When orthorhombic GeS is calculated with r2SCAN+D4, the calculated density is 4.09 g/cm³. In the lab, it shows a density of 4.2 g/cm³ (orthorhombic, B16 type).
When monoclinic IrP2 (C2/c, No. 15) is calculated with r²SCAN, the magnetic moment per atom is 0.00 μB/atom.
We ran r²SCAN on the (10-12) surface of TiWC2 (P63/mmc) and found that its E_vac − EF is 4.91 eV.
When the (101) face of monoclinic As4S5 (P21/m, No. 11) is calculated with r2SCAN+rVV10, the E_surf is 0.21 J/m^2.
We ran Boltzmann equation in r2SCAN+rVV10, with As's mass set to 31 on cubic In4AsP3 (P-43m, No. 215) (temperature: 300, mass of: As, mass: 31.0) and found that its average lattice thermal conductivity at 300 K (BTE, r2SCAN) with the atomic mass of one element changed is 50.00 W/m·K, its lattice thermal conductivity along the most conductive direction at 300 K (BTE, r2SCAN, atomic mass of one element changed) is 50.00 W/m·K, its lattice thermal conductivity along the least conductive direction at 300 K (BTE, r2SCAN, one element's atomic mass modified) is 50.00 W/m·K, its r2SCAN-BTE phonon thermal conductivity anisotropy factor (highest/lowest direction) at 300 K after changing the atomic mass of one element is 1.00, its r2SCAN BTE isotope-pure κph at T = 300 K, averaged over directions, with one element assigned a different mass is 50.33 W/m·K and its mean relative phonon linewidth at 300 K (BTE, r2SCAN, one element's mass changed) is 0.30 %.
When rhombohedral SrHf3C2N2 (R-3m, No. 166) is calculated with Meep, on r2SCAN, the wire-grid ER (193 nm) is 37.0 dB and the WGP transmittance T at λ = 193 nm is 25 %.
When rhombohedral MnGa4As4Se (R3m, No. 160) is calculated with HSE06, the average volume per atom is 23.5 Å³ per atom.
We ran r²SCAN on the (001) face of orthorhombic IrPTe (Pbca, No. 61) and found that its IP is 5.09 eV.
We ran HSE06 on orthorhombic Tl3VO4 (Imm2, No. 44) and found that its calculated energy gap is 3.15 eV.
When the (0001) face of hexagonal Co3Sn2Ge (P6/mmm, No. 191) is calculated with r²SCAN, the E_vac − EF is 4.60 eV.
When rhombohedral As2O3 (R3c, No. 161) is calculated with r²SCAN, the calculated density is 4.25 g/cm³ and the cohesive energy of the solid is 4.02 eV atom⁻¹. As measured, As2O3 (amorphous) has a density of 3.738 g/cm³ (298 K). As measured, As2O3 (phase not stated) has a cohesive energy of 4.16 eV per atom (heats of formation).
When hexagonal MgTa2N3 (P63/mcm, No. 193) is calculated with r²SCAN, the average volume per atom is 10.2 Å³ per atom.
When the (010) face of monoclinic Cs2TlAs3P4 (Cc, No. 9) is calculated with r2SCAN+rVV10, the E_surf is 0.24 J/m^2.
When monoclinic As2Te3 (P21/c, No. 14) is calculated with r2SCAN+rVV10, the bulk modulus B0 is 19 GPa. Experimentally, As2Te3 (C2/m) has a bulk modulus of 24 GPa (powder, high-pressure X-ray diffraction).
When rhombohedral HfSiTe3 (R-3, No. 148) is calculated with vdW-DF3-opt2, the calculated density is 6.79 g/cm³, the E_compound − E_competing phases is 87 meV per atom and the N(EF) is 0.39 per eV per atom.
We ran r²SCAN on tetragonal Gd2Y2O4TeF2 (I4/mmm, No. 139) and found that its calculated density is 6.72 g/cm³, its E_compound − E_competing phases is 15 meV per atom and its cohesive energy of the solid is 6.61 eV atom⁻¹.
We ran r²SCAN on triclinic Ba3AlN3 (P-1, No. 2) and found that its magnetic moment per atom is 0.00 μB/atom.
We ran PBEsol, with HSE06's band energies on 2H-LiTaSe2 (P63/mmc, No. 194) (carriers: holes) and found that its acoustic-phonon contribution to the hole resistivity, to the nearest 5% is 5 % and its density of states effective mass m*d of holes from HSE06 bands is 0.61 m₀.
When trigonal CaSi2Se2 (P-3m1, No. 164) is calculated with an independent-particle absorption spectrum (r2SCAN, shifted to HSE06's gap), the calculated energy of the absorption threshold above the fundamental gap is 0.17 eV, the birefringence Δn at 589 nm is 0.128 and the refractive index at 589 nm is 3.07.
When orthorhombic Ba3InP3 (Cmce, No. 64) (gap: G0W0, wavelength: 589, thickness: 50) is calculated with r²SCAN, the calculated Kane energy at the minimum direct band gap is 0.00 eV.
We ran r²SCAN on rhombohedral Ca2AsSe (R-3m, No. 166) (remark: the magnetic order is undecided) and found that its maximum atomic magnetic moment μ_max is 0.23 μB, its volume magnetization μ0M is 0.04 T, its abs(P(EF)) is 0.00 % and its energy change from FM to the most stable non-FM ordering is 0.3 meV per magnetic atom.
We ran r2SCAN+rVV10 on orthorhombic Fr4SF2 (Cmmm, No. 65) and found that its magnetic moment per atom is 0.00 μB/atom.
When SiC (P42/mnm) (carriers: electrons) is calculated with full matrix elements in PBEsol, on HSE06's bands, the full-matrix-element electron mobility is 1700 cm²/(V s).
When tetragonal Ag2MgSiTe4 (I-4, No. 82) (temperature: 600, bands: hse06, carriers: electrons, doping: 19) is calculated with strained cells' stresses (r2SCAN+rVV10), the AMSET input longitudinal modulus is 64 GPa.